Computed values

A (100) thin film of CaAgCuSi2 (roughly 8 angstroms thick) was studied in PBEsol, where its electron work function equals 4.03 eV.
the (001) BeTlBr3 surface (C2/m) (16.3 Å thick film) was studied in r²SCAN, where its calculated minimum direct energy gap equals 4.231 eV.
Within r²SCAN+rVV10, Mo2V2S3Te5 (P3m1) is found to have a density of states within about 0.4 eV of the Fermi energy of 0.226 states/eV per atom, an electron spin polarization in an energy window around EF of 14.05 % and a maximum local spin moment of 1.220 μ_B.
Within r²SCAN, the (010) TaWSi surface (Ima2) (12.0 Å thick film) is found to have a surface energy σ of 3.19 J m-2.
An ultrathin sheet of boron monoselenide (BSe) (R3m) (4L) was studied in HSE06+D3, where its conduction band minimum below the vacuum level equals 2.80 eV.
Within r²SCAN+rVV10, Y3GaN (R-3m) is found to have a density of states within about 0.4 eV of the Fermi energy of 0.360 states/eV per atom.
As measured, SnTiO3 (R-3) has a = 5.075 Å (powder X-ray diffraction). ilmenite-type SnTiO3 (R-3) was studied in r²SCAN+rVV10, where its lattice parameter a equals 5.061 Å, its c-axis length equals 20.54 Å, its density equals 4.692 g/cm^3, its average nearest-neighbor distance equals 1.959 Å and its mean layer spacing equals 6.846 Å.
Within HSE06, BeGeN2 (I-42d) is found to have a formation energy from the elements of -0.68 eV/atom.
BaMgPt2In (I-4m2) was studied in LDA, where its density of states within about 0.4 eV of the Fermi energy equals 0.469 states/eV per atom.
V7Co6 (R-3m) was studied in MEAM (force field) (remark: without LO-TO splitting), where its ω_max(Γ) equals 340 cm^-1.
MgZn5S3Se3 (Cm) was studied in r²SCAN50, where its calculated max. energy gap near EF equals 5.520 eV and its calculated electronic gap between occupied and empty levels equals 5.520 eV.
The (11-20) surface of WCo (R-3m) (5.4 Å film) was studied in EAM (force field), where its surface energy σ equals 2.53 J m-2.
the (11-20) Ga5P2Sb3 surface (R3m) (4.1 Å thick film) was studied in TASK, where its ionization energy equals 5.31 eV.
Within r²SCAN, a neutral titanium antisite on the germanium site (Ti(Ge)) in Ti5Ge2Si (Fmmm) (periodic cell with 32 atoms) is found to have a density of states within about 0.4 eV of the Fermi energy of 0.941 states/eV per atom.
Within r²SCAN, P substituting for Ge (next to 2 Ge and 2 Sn) in SnGe4C (I-4m2) (1 in 20) is found to have a density of states within about 0.4 eV of the Fermi energy of 0.157 states/eV per atom.
A tin atom occupying a gallium lattice site (Sn(Ga)) (site 2 of 4) in Sr3Ga8 (C2/m) (1 out of 24) was studied in vdW-DF-cx (remark: doubtful: it includes the strain energy of another functional's geometry), where its substitution energy E_sub equals -0.06 eV.
D019 TiCo3 (P63/mmc) was studied in BEEF-vdW, where its magnetization M equals 0.67 μB/atom.
A bismuth atom occupying an indium lattice site (Bi(In)) (site 2 of 2) in indium antimonide-IV (Cmcm) (1 out of 12) was studied in HSE06, where its density of states within about 0.4 eV of the Fermi energy equals 0.312 states/eV per atom.
A sodium atom occupying a magnesium lattice site (Na(Mg)) in Ba2MgBi2 (C2/c) (1 out of 6) was studied in HSE06 (remark: doubtful: it includes the strain energy of another functional's geometry), where its substitution energy E_sub equals 0.98 eV.
Within LDA, La12Y3Sc (P4/mmm) is found to have a density of states within about 0.4 eV of the Fermi energy of 1.449 states/eV per atom.
the (100) In4GaTe4Se surface (Imm2) (4.3 Å thick film) was studied in PBEsol, where its average nearest-neighbor distance equals 2.813 Å, its extent of the slab's atomic coordinates along the surface normal equals 3.799 Å and its closest atom–atom distance equals 2.581 Å.
the (11-20) CsHgBiF6 surface (P312) (9.4 Å thick film) was studied in PET-MAD-S 1.6 (machine-learned potential), where its surface energy σ equals 0.21 J m-2.
Within AM05, a neutral missing tantalum atom (v(Ta)) in Ti5TaAl2C4 (P-3m1) (periodic cell with 48 atoms) is found to have a density of states within about 0.4 eV of the Fermi energy of 0.304 states/eV per atom.
Within PET-OMat-S (machine-learned potential), SrCuInS3 (Cmcm) is found to have a mean atomic volume of 21.2 Å³ per atom.
Within PET-OMAD-S (machine-learned potential), Sr4In2Au6Sn3Ge5 (Fmm2) is found to have a bulk modulus B of 68 GPa.
Within PBEsol, the (11-20) PtPdSi4 surface (R-3m) (6.1 Å thick film) is found to have a calculated bandgap of 0.00 eV.
Within r²SCAN-L, a gallium atom occupying a boron lattice site (Ga(B)) in Ta2CrB2 (P4/mbm) (1 out of 12) is found to have a density of states within about 0.4 eV of the Fermi energy of 0.298 states/eV per atom.
Within r²SCAN, Pd5Cu3 (Cmmm) is found to have a density of states within about 0.4 eV of the Fermi energy of 0.840 states/eV per atom.
Sc2Hf3N4 (P-3m1) was studied in r²SCAN, where its density of states within about 0.2 eV of the Fermi energy equals 0.303 states/eV per atom.
Within PBEsol+SOC, a (100) slab of neptunium diarsenide (NpAs2) (P4/nmm) (7.8 Å thick film) is found to have an electron work function of 3.92 eV.
Within LDA, Sc5Ir3 (P63/mcm) is found to have a density of states within about 0.4 eV of the Fermi energy of 0.805 states/eV per atom.
TaV3Mn2Os2 (I4mm) was studied in MACE-MPA-0 (machine-learned potential), where its mean atomic volume equals 13.5 Å³ per atom.